Simulation summary

At the PET-OMat-S (machine-learned potential) level, tetragonal BiBaSr (I4/mmm) (remark: without LO-TO splitting) shows a highest-frequency Γ mode without LO–TO splitting of 110 cm-1.

At the DFT (PBEsol) level, orthorhombic Sn$_{2}$Ru$_{5}$Si (Fmmm) (on the lattice of Fe5Sn2Si) shows a ⟨d$_{NN}$⟩ of 2.502 Å and an average distance from the Ru site to the atoms in its nearest-neighbour shell of 2.637 Å.

At the AM05 level, trigonal AlFeMn$_{7}$Ta$_{3}$ (P3m1) shows a theoretical bandgap of 0.0 eV.

At the DFT (LDA) level, Ba2PbTe3 (P-3m1) shows a theoretical bandgap of 1.5 eV.

At the DFT (r2SCAN) level, orthorhombic Al$_{4}$GaY$_{2}$Si (Amm2) (+1.5% biaxial strain in the (001) plane) shows a lattice parameter a of 4.622 Å, a b-axis length of 6.200 Å, a unit cell dimension c of 10.76 Å, a theoretical density of 4.130 g cm⁻³, a ⟨d$_{NN}$⟩ of 2.748 Å and a minimum first-shell coordination distance d$_{min}$ of Al of 2.593 Å.

At the r²SCAN+D3(BJ) level, C28H24N2O4S4 (P-1) shows a lowest zone-center optical phonon frequency (negative if imaginary) of 44.87 cm-1.

According to GW (G₀W₀@r²SCAN), tetragonal NbTaK$_{2}$O$_{6}$ (P4/mmm) has a theoretical bandgap of 2.7 eV. As measured, KTa0.5Nb0.5O3 (alloy) has a band gap of 3.6 eV.

According to hybrid DFT (HSE06), rhombohedral NbTi$_{2}$Hf$_{2}$N$_{5}$ (R$\bar{3}$m) has a theoretical bandgap of 0.0 eV.

At the DFT (PBEsol) level, monoclinic PtFe$_{2}$ (C2/m) shows a volume of 13 A^3/atom.

At the mBEEF level, TiSi2-type TiGe$_{2}$ (+1% biaxial strain in the (010) plane, other dimensions held) shows a D(E) averaged from about 0.2 eV below to about 0.2 eV above E$_{F}$ of 0.359 states/eV per atom.

According to DFT (PBEsol), rhombohedral Rh$_{4}$P$_{4}$Se$_{3}$S (R3) has a volume of 16 A^3/atom.

At the DFT (r2SCAN) level, rhombohedral Zn$_{3}$PbS$_{3}$Te (R3m) shows a theoretical density of 5.366 g cm⁻³, a ⟨d$_{NN}$⟩ of 2.477 Å, a lattice parameter a of 3.924 Å, a unit cell dimension c of 43.67 Å and an average distance from the Zn site to the atoms in its nearest-neighbour shell of 2.365 Å.

At the AM05 level, rhombohedral GaSrB$_{2}$O$_{6}$ (R$\bar{3}$) shows a D(E) averaged from about 0.2 eV below to about 0.2 eV above E$_{F}$ of 0.702 states/eV per atom.

At the HSEsol level, orthorhombic Al$_{4}$CuPtLa$_{2}$ (Amm2) shows a D(E) averaged from about 0.2 eV below to about 0.2 eV above E$_{F}$ of 0.266 states/eV per atom.

According to MS-B86bl, cubic NbN (Fm$\bar{3}$m) has a volume of 11 A^3/atom. As measured, it has a volume of 10.47 Å³/atom (diffraction).

According to DFT (LDA), rhombohedral PtCoTi$_{2}$Si$_{2}$ (R3m) (on the lattice of Ti2CoNiSi2) has a theoretical bandgap of 0.0 eV.